Q: What does r2SCAN meta-GGA give for InGaAlP3 [P3m1]?
A: The calculated direct gap E_g,dir is 1.397 eV.

Q: What does HSE06+D3(BJ) give for InGaPSb [R3m]?
A: The calculated direct gap E_g,dir is 0.776 eV.

Task: estimate the r2SCAN meta-GGA result for chalcopyrite copper gallium telluride.
Answer: calculated direct gap E_g,dir 0.547 eV
As measured, CuGaTe2 (I-42d) has a band gap of 1.24 eV (chalcopyrite, direct).

Task: estimate the HSE06@PBE result for Zn3SO2(110) surface [Cmc21] (5.1 Å thick film).
Answer: calculated direct gap E_g,dir 3.574 eV

Q: What does vdW-DF-C09 give for a two-dimensional structure of ordered InSe0.5S0.5 [P3m1] (layer number N = 1)?
A: The calculated direct gap E_g,dir is 1.875 eV.

Q: What does PBE+D3 give for a sheet of β-MgCl2 [P-3m1] (4 layers)?
A: The calculated direct gap E_g,dir is 5.697 eV.
As measured, bulk MgCl2 (R-3m) has a band gap of 9.2 eV.

Q: What does HSE03 give for YScN2(110) surface [P4/mmm] (9.5 Å thick film)?
A: The calculated direct gap E_g,dir is 0.927 eV.

Q: What does rSCAN give for zinc-blende CdS [F-43m]?
A: The calculated direct gap E_g,dir is 1.463 eV.
Measurements on it find a band gap of 2.5 eV (β, zincblende).

Task: estimate the HSE06 hybrid DFT result for the (11-20) surface of CuPt-ordered InAlP2 [R3m] (8.1 Å film).
Answer: calculated direct gap E_g,dir 2.517 eV
Measurements on Al0.5In0.5P (alloy, F-43m) find a smallest direct gap of 2.69 eV (film, 5 K).

Task: estimate the HSE06@PBE result for ordered Ge0.75Si0.25(10-10) surface [P63mc] (hydrogen-terminated film, 6.9 Å thick).
Answer: calculated direct gap E_g,dir 1.729 eV

Q: What does DFT (PBEsol) give for TlInSe2 (thallium indium diselenide) [I4/mcm]?
A: The calculated direct gap E_g,dir is 0.231 eV.
Measurements on it find a smallest direct gap of 1.36 eV (TlSe type, single crystal, forbidden direct transition fit, optical absorption).

Task: estimate the r2SCAN+rVV10 result for the (110) surface plane of MgO (magnesia) [F-43m] (9.6 Å thick film).
Answer: calculated direct gap E_g,dir 3.760 eV
As measured, bulk MgO (Fm-3m) has a band gap of 8.0 eV (probably optical gap).

Task: estimate the r2SCAN+D3(BJ) result for ordered Cd0.6Zn0.4S(010) surface [Cm] (8.1 Å thick film).
Answer: calculated direct gap E_g,dir 2.294 eV

Q: What does PBE0@PBE give for a two-dimensional structure of SnSSe [P3m1] (3 monolayers)?
A: The calculated direct gap E_g,dir is 2.437 eV.

Q: What does HSEsol give for Cd5S2Se2Te [I-4m2]?
A: The calculated direct gap E_g,dir is 1.239 eV.

Task: estimate the r2SCAN meta-GGA result for ordered Ga0.5Al1.5S3 [Cm].
Answer: calculated direct gap E_g,dir 2.274 eV

Task: estimate the DFT (PBE) result for ordered MgSe0.4Te0.6(100) surface [C2/m] (18.3 Å thick film).
Answer: calculated direct gap E_g,dir 1.121 eV

Q: What does PBE0@PBE give for a sheet of HfSSe [Cm] (1 layer)?
A: The calculated direct gap E_g,dir is 2.596 eV.

Task: estimate the DFT (PBE) result for m-zirconium oxide(010) surface (10.4 Å thick film).
Answer: calculated direct gap E_g,dir 2.147 eV
Experiment gives bulk ZrO2 (monoclinic, P21/c) a smallest direct gap of 5.3 eV (electron energy loss spectroscopy).

Q: What does DFT (PBEsol) give for zinc-blende aluminum arsenide(110) surface (6.0 Å thick film)?
A: The calculated direct gap E_g,dir is 0.563 eV.
Experiment gives bulk AlAs (F-43m) a smallest direct gap of 3.01 eV (300 K).

Task: estimate the PBE+D3(BJ) result for Sb2POCl(100) surface [P4/nmm] (3.9 Å thick film).
Answer: calculated direct gap E_g,dir 0.811 eV

Q: What does DFT-LDA give for GaS [R3m]?
A: The calculated direct gap E_g,dir is 1.402 eV.
Experiment gives GaS (P63/mmc) a smallest direct gap of 2.8 eV (298 K, approximate one-photon absorption edge).

Q: What does r2SCAN+D3(BJ) give for CdI2-type platinum(IV) oxide?
A: The calculated direct gap E_g,dir is 2.242 eV.

Task: estimate the GLLB-SC result for a two-dimensional structure of MoTeSe [C2/m] (layer number N = 1).
Answer: calculated direct gap E_g,dir 1.775 eV

Q: What does HSE06@PBE give for the (11-20) surface of InGaAlN3 [P3m1] (6.6 Å film)?
A: The calculated direct gap E_g,dir is 2.154 eV.

Q: What does optB88-vdW give for α-quartz silicon dioxide(0001) surface (12.9 Å thick film)?
A: The calculated direct gap E_g,dir is 3.760 eV.
Measurements on bulk SiO2 (P42/mnm) find an optical gap of 8.75 eV (single crystal, 290 K, optical absorption threshold).

Q: What does HSE06@PBE give for ordered Mg0.5Zn0.5O(100) surface [Pmn21] (6.5 Å thick film)?
A: The calculated direct gap E_g,dir is 4.013 eV.
Experiment gives Mg0.5Zn0.5O (alloy, P63mc) a band gap of 4.5 eV (film).

Q: What does HSEsol give for CaCl2 (calcium chloride) [Fm-3m]?
A: The calculated direct gap E_g,dir is 6.174 eV.
Experimentally, CaCl2 (Pnnm) has a band gap of 10.5 eV (single crystal, XPS and quantum yield).

Q: What does DFT (PBE) give for pyrite-type osmium disulfide(001) surface (8.5 Å thick film)?
A: The calculated direct gap E_g,dir is 0.468 eV.

Q: What does PBE0@PBE give for ordered Ge0.4Si0.6(001) surface [C2/m] (hydrogen-terminated film, 16.0 Å thick)?
A: The calculated direct gap E_g,dir is 2.293 eV.

Q: What does HSE06@PBE give for CsTlClBr [P4mm]?
A: The calculated direct gap E_g,dir is 3.692 eV.

Q: What does HSE06@PBE give for the (001) surface of diamond cubic Si [Fd-3m] (21.7 Å film, hydrogen-capped)?
A: The calculated direct gap E_g,dir is 1.394 eV.
Measurements on bulk Si (diamond, Fd-3m) find a smallest direct gap of 3.3 eV (300 K).